1. MgCu2-type NdPt2: HSEsol lattice parameter a 7.672 angstrom [observed: a = 7.694 Å (C15 Cu2Mg type)]
2. orthorhombic TlPbI3 in Cmcm, no. 63, r2SCAN+rVV10 optimized structure: G0W0 from r²SCAN theoretical electronic band gap 3.36 eV [observed: band gap = 2.3 eV (indirect)]
3. hexagonal Ti5Ge3 in P6_3/mcm, no. 193: optB86b-vdW magnetization M 0.00 μB/atom
4. orthorhombic LuNi in Pnma, no. 62: GGA-PBE heat of formation -0.49 eV per atom [observed: formation enthalpy = -94.59 kJ/mol (powder, high-temperature direct synthesis calorimetry)]
5. orthorhombic Ba3Gd2P4S16 in Pbcn, no. 60: r²SCAN theoretical electronic band gap 2.59 eV
6. zinc blende CdSe in F-43m, no. 216: GGA-PBE isotropic shear modulus 15.1 GPa, aggregate Young's modulus 40.7 GPa, ν_iso 0.349, c11 56.4 GPa, c12 38.9 GPa, c13 38.9 GPa [observed: CdSe (F-43m): Young's modulus = 53 GPa (film, on GaSb (211)B substrate, nanoindentation); CdSe (P63mc): shear modulus = 15 GPa (polycrystal, 298 K), Poisson's ratio = 0.37]
7. pyrite FeS2 in Pa-3, no. 205: r²SCAN0 atomic volume 13.6 Å³ per atom [observed: volume = 13.25 Å³/atom (295 K, diffraction)]
8. monoclinic K2EuSiSe5 in P2_1/c, no. 14: rev-vdW-DF2 (remark: in its own antiferromagnetic order) magnetization M 0.00 μB/atom
9. ordoñezite (ZnSb2O6): HSE atomic volume 11.3 Å³ per atom [observed: volume = 11.19 Å³/atom (diffraction)]
10. ferroelectric LiTaO3: r²SCAN, corrected for spin-orbit coupling heat of formation -2.94 eV per atom [observed: formation enthalpy = -1419.2 kJ/mol (hexagonal, 298 K)]
11. B2 RuGa in Pm-3m, no. 221: r²SCAN0 magnetization M 0.11 μB/atom
12. cubic ZrW2O8 in P2_13, no. 198, using the r²SCAN-relaxed structure: DD-r²SCANH with spin-orbit coupling theoretical smallest direct gap 6.73 eV [observed: band gap = 4.0 eV]